Computed values

TaSn2 (P6222) by DFT-r2SCAN -> formation energy from the elements 0.13 eV per atom
At1 Co1 O6 Sr1 (P312) by DFT-HSE06 -> computed minimum direct energy gap 3.032 eV
Mg2Cd2HgTe5 (Imm2), (100) surface, 6.9 Å film by DFT-r2SCAN -> ionization energy 5.62 eV
In1 O1 Sr3 (Pm-3m) by DFT-HSE06 (remark: doubtful: the cells may be in different spin or electronic states, so their differences needn't come from the stated change) -> electronic density of states near the Fermi level (within about 0.4 eV) 0.554 states/eV per atom
As1 Ni2 (Fm-3m) by DFT (LDA) -> electronic density of states near the Fermi level (within about 0.4 eV) 0.803 states/eV per atom
Ag3 As1 Cs1 P1 Rb2 (R3m) by DFT-r2SCAN -> formation energy from the elements -0.44 eV per atom
LiTaRuSi (F-43m) by DFT-PBEsol -> formation energy from the elements -0.52 eV per atom
Cs2TeI4 (I4/mmm), (101) surface, 6.4 Å film by HISS -> ionization energy 5.91 eV
VMo3 (Fm-3m), (110) surface, 8.7 Å film by HISS -> E_vac − EF 4.72 eV
Ag8 La1 Zn4 (I4/mmm) by DFT-PBEsol -> formation energy from the elements -0.16 eV per atom
Al4 C1 O4 (Cmc2_1) by DFT-r2SCAN -> formation energy from the elements -2.57 eV per atom; vs experiment: formation enthalpy = -2303 kJ/mol (powder, 298.15 K, vapour pressure measurements)
Ga2 Pt4 Sr1 (P4_2/mnm), neutral B at an interstitial site, 28-atom cell by HISS -> electronic density of states near the Fermi level (within about 0.4 eV) 0.260 states/eV per atom
(110) half-Heusler VRuSb surface, 6.3 Å film by HISS -> electron affinity 4.12 eV
(101) Co4 Cu1 Pt5 surface (P4/mmm), 10.6 Å film by DFT-r2SCAN -> E_vac − EF 4.78 eV
(100) Cr2 F8 Mn1 Zn1 surface (C2/m), 3.4 Å film by DFT-PBEsol (remark: not the ground state) -> magnetic moment per atom 0.92 μB per atom
CsClF6 (R-3), neutral H interstitial, 24-atom cell by RS-DDH -> computed max. energy gap near EF 5.213 eV, computed energy of the lowest unoccupied state relative to the highest occupied state 5.213 eV, net magnetic moment of the simulation cell (spin only) 1 μB, largest atomic spin magnetic moment 0.536 μB